PBEsol predicts that tetragonal CdP2 has a Wulff-shape surface energy Σγ_hkl A_hkl/ΣA_hkl of 0.62 J/m², a Wulff area fraction of the main facet family of 34 %, an equilibrium crystal shape (ECS) flatness of 1.24, an elongation of the Wulff shape of 1, a degree of sphericity of the equilibrium crystal habit of 0.92 and an E_f of a 5 nm nanoparticle of -0.010 eV atom⁻¹.
r2SCAN gives Hf2SnO5 in Pmmn, #59 a calculated density of 8.84 g/cm³ and an atomization energy per atom of 6.74 eV atom⁻¹.
HSE06 gives ordered Ba0.5Ca0.5Al2O4 in Imm2, #44 a computed minimum direct energy gap of 6.67 eV, a computed band gap with SOC of 6.33 eV, a calculated density of 3.72 g/cm³ and a decomposition energy ΔE_d (compound minus competing phases) of -9 meV per atom.
r2SCAN gives TiTaAlC in P-3m1 a computed band gap of 0.00 eV.
r²SCAN+rVV10 predicts that RbCu2In9 in P6/mmm, #191 has an atomic volume of 25.1 Å³ per atom.
r2SCAN gives a (1 1 0)-oriented surface of ordered Ba0.5Sr0.5Hf0.0625Ti0.9375O3 in Imm2, #44 a surface energy γ of 1.15 J/m².
r2SCAN gives NaBa4Al2B8O18Cl3 in P42nm a formation energy of -2.92 eV atom⁻¹.
r2SCAN predicts that a (10-11)-oriented surface of Pd7Ag6 in R-3m, #166 has a surface energy γ of 1.19 J/m².
r2SCAN gives Ti16Sn3VO40 in P1, #1 a calculated density of 4.69 g/cm³, a decomposition energy ΔE_d (compound minus competing phases) of 27 meV per atom and an atomization energy per atom of 6.43 eV atom⁻¹.
r2SCAN predicts that GaZr4N3 in P63/mmc (face: (0 0 1), rich: N) has a (001) surface energy γ for the lowest-energy termination at the nitrogen-rich limit of 2.08 J/m² and a work function of the most stable (001) termination in the N-rich limit of 4.26 eV.
r2SCAN predicts that stannite Cu2HgSnSe4 (face: (0 0 1)) has a Wulff-shape surface energy Σγ_hkl A_hkl/ΣA_hkl of 0.35 J/m², a Wulff area fraction of the main facet family of 40 %, an equilibrium crystal shape (ECS) flatness of 1.29, an elongation of the Wulff shape of 1, a degree of sphericity of the equilibrium crystal habit of 0.93 and an E_f of a 5 nm nanoparticle of -0.264 eV atom⁻¹.
r2SCAN gives Ba24Sn7RuO40 in C2, #5 (remark: the magnetic order is undecided) a total magnetic moment per atom of 0.03 μB per atom.
r²SCAN+D4 gives AlSiS in R-3m, #166 an atomic volume of 21.4 Å³ per atom.
r2SCAN gives ZrTi5N6 in C2/m, #12 a shear modulus μ of 184 GPa and an elastic modulus of 453 GPa.
r2SCAN gives TmFe2Al in Pmma, #51 an incompressibility of 96 GPa.
r2SCAN predicts that Li2IrGa in F-43m, #216 has a formation energy of -0.45 eV atom⁻¹.
r2SCAN gives Pd3Al in Pm-3m, #221 a calculated density of 9.91 g/cm³, a decomposition energy ΔE_d (compound minus competing phases) of 50 meV per atom, an atomization energy per atom of 4.57 eV atom⁻¹ and a DOS(E_F) of 0.74 per eV per atom.
r²SCAN+U predicts that NiV2Te2O10 in P-1, #2 has a computed minimum direct energy gap of 2.32 eV.
r²SCAN+rVV10 gives K2DyCl5 in Pnma (remark: 4f levels left out) a computed band gap of 5.49 eV.
the Hubbard-I limit (on PBEsol, with multiplets scaled to measurement) gives Pr3TmO6 in R-3 a valence state of the f-block ion (Hubbard-I limit) of 3 and a valence-band-to-f charge-transfer energy in the Hubbard-I approximation of 5.5 eV.
r2SCAN gives the (110) surface of Fe5Si2B in I4/mcm a surface energy γ of 2.19 J/m².
r2SCAN gives La3AsS3 in P2_13, #198 an atomic volume of 24.9 Å³ per atom.
r²SCAN+rVV10 predicts that CClF3 in Cmc2_1, #36 has a total magnetic moment per atom of 0.00 μB per atom.
r2SCAN gives Sr2GaO3Br in P4/nmm, #129 a formation energy of -2.64 eV atom⁻¹.